Computed values

With HSE06+D3, we obtain for ceria (CeO2) a static dielectric constant ε0 of 25. Experiment gives it a static permittivity of 21.2 (293 K, at 0.5 to 1.5 MHz).

Calculations on LiN3 (C2/m) with vdW-DF-cx yield an elastic stiffness constant C33 of 142 GPa, an elastic stiffness constant C44 of 2.3 GPa and an elastic stiffness constant C66 of 22.1 GPa.

With PBE0, we obtain for KTA (AsKO5Ti) an atomic volume of 15 Å^3/atom. When it is measured, the volume is 14.43 Å³/atom (293 K, diffraction).

With BEEF-vdW, Reuss's bound, as under hydrostatic pressure, we obtain for alpha-As2Te3 (C2/m) a bulk modulus K of 14 GPa. Measurements on As2Te3 (C2/m) find a bulk modulus of 24 GPa (powder, high-pressure X-ray diffraction).

Calculations on hexagonal B2Ta with r²SCAN yield a formation energy from the elements of -0.7 eV/atom. As measured, it has a formation enthalpy of -209.2 kJ/mol (298 K).

With HSEsol, we obtain for KLuO8W2 (C2/c) an atomic volume of 13 Å^3/atom. Experiment gives it a volume of 12.85 Å³/atom (293 K, diffraction).

With MACE-MPA-0 (a learned potential that was trained on PBE), at its own relaxed structure and not DFT's, we obtain for Au2Ti (I4/mmm) an atomic volume of 17 Å^3/atom. In the lab, it shows a volume of 16.74 Å³/atom (diffraction).

Calculations on spinel CdIn2O4 (Fd-3m) (on the r2SCAN structure) with an optimally tuned hybrid with spin-orbit coupling yield a calculated smallest valence-to-conduction band separation at the same k-point of 3.06 eV.

With PBE0, we obtain for B2CLuNi2 (I4/mmm) a bulk modulus K of 201 GPa.

With PBE0, we obtain for chalcopyrite AgGaTe2 a calculated smallest valence-to-conduction band separation at the same k-point of 1.79 eV. When it is measured, the band gap is 1.36 eV.

Calculations on Er (P63/mmc) with rVV10 (remark: 4f moments left out) yield a total magnetic moment per atom of 0.0 μB/atom. Measurements on it find a saturation moment per atom of 9.1 μB (low-temperature saturation magnetization).

With optB86b-vdW, we obtain for BiISe (Pnma) a formation energy from the elements of -0.4 eV/atom. In the lab, it shows a formation enthalpy of -27.2 kcal/mol (vapour pressure measurement).

With revTPSS, we obtain for Ca12Al14O33 (I-4) (remark: without LO-TO splitting) a highest phonon wavenumber at q = 0 (without LO–TO splitting) of 912 cm⁻¹.

With vdW-DF-cx, we obtain for argutite (GeO2) a formation energy from the elements of -1.8 eV/atom. In experiments on it, the formation enthalpy is -580.1 kJ/mol (298.15 K).

With HSEsol, we obtain for inverse spinel Fe2MgO4 (Imma) a static dielectric constant ε0 of 14. Measurements on Fe2MgO4 (Fd-3m) find a static permittivity of 9.66 (ceramic, at 6.6 cm wavelength, sintered 1200 C, quenched).

With vdW-DF2, we obtain for beta-GaS a bulk modulus K of 28 GPa. When it is measured, the bulk modulus is 37 GPa.

Calculations on B4CaO7 (P21/c) with revPBE+D3 yield a formation energy from the elements of -2.5 eV/atom. Experimentally, B4CaO7 (P21/c) has a formation enthalpy of -798.8 kcal/mol (single crystal, 298 K).

With RPBE, we obtain for α-Bi2O5Se (remark: it relaxed far from the starting structure) a formation energy from the elements of -1.0 eV/atom. Measurements on it find a formation enthalpy of -1.2431 eV/atom (298.15 K, determinations scatter widely, none recommended, calorimetry).

Calculations on InTe (Fm-3m) with HSE06+D3 yield a formation energy from the elements of -0.4 eV/atom. Measurements on InTe (I4/mcm) find a formation enthalpy of -17.2 kcal/mol (298 K).

Calculations on Rb2CuCl4 (Cmce) with optB88-vdW yield a bulk modulus K of 20 GPa.

Calculations on Hg2O4S (P2/c) with revTPSS yield an atomic volume of 17 Å^3/atom. In experiments on it, the volume is 16.61 Å³/atom (diffraction).

Calculations on pyrophanite (MnO3Ti) with AM05 yield a unit-cell edge length a of 5.076 Å and a unit cell dimension c of 14.119 Å. Experimentally, it has a = 5.155, c = 14.18 Å (pyrophanite, ilmenite type, 298 K, X-ray diffraction).

With G₀W₀@r2SCAN, plus r2SCAN's shift by spin-orbit coupling, we obtain for CsCl-type ClTl (based on the r²SCAN-rVV10 crystal structure) a calculated energy band gap of 3.2 eV. In the lab, it shows a band gap of 3.2 eV (cubic).

With r2SCAN+rVV10, we obtain for Mg4Nb2O9 (P-3c1) a static dielectric constant ε0 of 13. Experiment gives it a static permittivity of 11 (corundum structure, microwave range).

With r²SCAN, we obtain for Na3Li(SO4)2·6H2O (R3c) an atomic volume of 9 Å^3/atom.

Calculations on Nb4AlC3 (P63/mmc) with GGA-PBE yield a bulk modulus K of 216 GPa.

Calculations on livingstonite (HgS8Sb4) (based on the r²SCAN-rVV10 crystal structure) with LAK yield a calculated smallest valence-to-conduction band separation at the same k-point of 1.65 eV.

Calculations on H-phase CSTi2 with r2SCAN0 yield a bulk modulus K of 203 GPa. Experiment gives it a bulk modulus of 191 GPa (MAX phase).

With optB88-vdW, we obtain for willemite (O4SiZn2) a calculated smallest valence-to-conduction band separation at the same k-point of 2.84 eV. When it is measured, the band gap is 5.4 eV (willemite).

Calculations on GdH2NO5 (P21) with rVV10 yield a calculated energy band gap of 3.2 eV.

With B3LYP, we obtain for CaPtO3 (Cmcm) an elastic stiffness constant C33 of 325 GPa, an elastic stiffness constant C44 of 64.7 GPa and an elastic stiffness constant C66 of 73.8 GPa.

Calculations on rocksalt FNa with B3LYP yield a formation energy from the elements of -3.0 eV/atom. In the lab, FNa (Fm-3m) shows a formation enthalpy of -575.4 kJ/mol (298 K, NIST-JANAF thermochemical tables).